tetragonal LaIn2Sn [P4/mmm] by phonons alone in PBEsol, at 300 K -> mean free path of electrons at 300 K 9.1 nm
tetragonal YOI [P4/nmm] by r2SCAN+rVV10 -> density-of-states mass of the electrons 5.92 mₑ, electron mass in the lightest direction 1.15 mₑ, electron mass in the heaviest direction 2.40 mₑ, electrons' distance to the next band at their edge 0.00 eV, density-of-states mass of the holes 3.65 mₑ, hole mass in the lightest direction 0.51 mₑ
tetragonal K3RhGe [P4/nmm] by r2SCAN -> mean ε2 of the transitions between bands from 800 to 2500 nm 9.2, mean absorption of a small sphere in water from 700 to 1350 nm 23.0 μm² per μm³, mean absorption of a small sphere in water from 400 to 700 nm 47.9 μm² per μm³
rhombohedral CaYPo2 [R-3m] by phonons alone in PBEsol, at 300 K -> mean free path of electrons at 300 K 4.0 nm
tetragonal Ba2HfS4 [I4/mmm], gap: HSE06, wavelength: 589, thickness: 500 by an independent-particle absorption spectrum with spin-orbit coupling (r2SCAN, with HSE06's shift) -> calculated height of the onset of absorption above the band gap with spin-orbit coupling 0.25 eV, refractive index at 589 nm with spin-orbit coupling 2.67, birefringence at 589 nm with spin-orbit coupling 0.029
tetragonal ScNb2B2 [P4/mbm] by r2SCAN -> formation energy -0.48 eV/atom
hexagonal Rb3BaSbTe [P-6m2] by r2SCAN+rVV10 -> formation energy -1.08 eV/atom
Mg3Ir2H5 [Cm] by isotropic Eliashberg theory in PBEsol -> superconducting temperature by isotropic Eliashberg theory 0.1 K
tetragonal InSn2Br5 [I4/mcm] by r2SCAN -> density-of-states mass of the electrons 1.16 mₑ, electron mass in the lightest direction 0.34 mₑ, electrons' distance to the next band at their edge 0.85 eV, density-of-states mass of the holes 3.03 mₑ, hole mass in the lightest direction 0.93 mₑ, hole mass in the heaviest direction 1.11 mₑ
monoclinic BaGa2Ge2O8 [C2/c] by r2SCAN -> density-of-states mass of the electrons 0.41 mₑ, electron mass in the lightest direction 0.42 mₑ, electron mass in the heaviest direction 0.43 mₑ, electrons' distance to the next band at their edge 1.71 eV, density-of-states mass of the holes 17.98 mₑ, hole mass in the lightest direction 14.38 mₑ
cubic MgPtGe [F-43m], compare: structure by LDA against the same structure -> energy in LDA above the lower structure in its try's report 54 meV per atom
BaGa2Te4 [Cccm] by r2SCAN, of the electrons alone, at long wavelengths -> birefringence 0.402, refractive index 2.749
tetragonal LiBF4 [I4_1/amd] by r2SCAN+rVV10 -> formation energy -3.17 eV/atom [lab value: LiBF4 (P3121): formation enthalpy -1843 kJ/mol (298.15 K, National Bureau of Standards critical evaluation of thermochemical measurements)]
trigonal Mo2CF2 [P-3m1] by an independent-particle absorption spectrum (r2SCAN, shifted to HSE06's gap) -> electronic permittivity by independent particles 24.81, spread of the onset of absorption between polarisations 0.02 eV, absorption coefficient at 1310 nm 10.91 per μm, birefringence at 1310 nm 4.444, refractive index at 1310 nm 8.16, calculated height of the onset of absorption above the band gap 0.09 eV
orthorhombic LiAuS [Cmcm] by r2SCAN (remark: without LO-TO splitting) -> highest zone-center phonon 390 cm-1
hexagonal Sr2PtGaGe2 [P-6m2] by r2SCAN+rVV10 -> density 6.64 g/cm³, cohesive energy 4.31 eV/atom, states at Fermi level 0.266 per eV per atom
tetragonal Tl2InTe2Se2 [P-4m2] by r2SCAN+rVV10 -> share of sunlight that a flat surface absorbs 52 %, plasmonic quality −ε1/ε2 at 633 nm 0.00, reflectance at 633 nm 38 %
tetragonal YCoIn5 [P4/mmm] by r2SCAN -> resistivity at 300 K 13.7 μΩ cm
orthorhombic K2TiO3 [Cmc2_1] by r2SCAN -> density 2.53 g/cm³, cohesive energy 5.11 eV/atom [lab value: K2TiO3 (orthorhombic, Cmcm): density 3.1 g/cm³ (298 K)]
monoclinic BaB3O5(OH) [P2_1] by HSE06 -> calculated least direct gap 7.12 eV
CuGaGe2P4 [I-4], pair: Ga Ge by PET-MAD scaled to r2SCAN, in a cluster expansion on structures that the potential relaxed and DFT didn't -> disordering temperature by a learned potential's cluster expansion, scaled to DFT 734 K, temperature of full disorder by a learned potential's cluster expansion, scaled to DFT 1279 K, share of antisites at 1000 K by a learned potential's cluster expansion, scaled to DFT 58.5 %, ordering energy by a learned potential's cluster expansion, scaled to DFT 21 meV per atom
hexagonal MgHgO2 [P6_3/mmc] by HSE06 -> calculated band gap 3.28 eV
orthorhombic CsRbBr5Cl [Pmn2_1], treated as non-magnetic by r2SCAN+rVV10 -> calculated least direct gap 2.59 eV
tetragonal Mg3Pt3Ge2Sb [I-4m2] by r2SCAN -> density 8.89 g/cm³, energy above competing phases 33 meV/atom, cohesive energy 4.27 eV/atom, states at Fermi level 0.40 per eV per atom
rhombohedral Sc2SnB2 [R-3m] by r2SCAN -> volume 15.1 Å³/atom
Rb2ZnTe3 [C2/m] by HSE06 -> calculated band gap 1.81 eV
cubic Cu4ZrTe4 [P-43m] by HSE06 -> calculated least direct gap 2.26 eV
tetragonal BiPaO4 [P4/mmm] by r2SCAN, harmonic -> lowest optical phonon at Γ (negative if imaginary) by r2SCAN 80 cm⁻¹, highest phonon at Γ without the LO shift by r2SCAN 584 cm⁻¹, lowest phonon among the waves that double the cell (negative if imaginary) by r2SCAN 14 cm⁻¹, most imaginary phonon (negative, or 0 if there is none) by r2SCAN 0 cm⁻¹, top of the phonon spectrum by r2SCAN 638 cm⁻¹, mean phonon frequency by r2SCAN 278 cm⁻¹
cubic Y2C [Fd-3m] by r2SCAN+rVV10 -> magnetic moment 0.16 μB/atom
MgPtP [F-43m] by r2SCAN -> formation energy -0.63 eV/atom
tetragonal CaZnNF [P4/nmm] by r2SCAN -> volume 12.7 Å³/atom
monoclinic Hg2NbCl7 [Cc], temperature: 300, bands: hse06, carriers: holes, doping: 19 by phonons at Γ and the response to a field (r2SCAN+rVV10) -> static permittivity, as AMSET was given it 12.2, polar phonon's effective energy 15 meV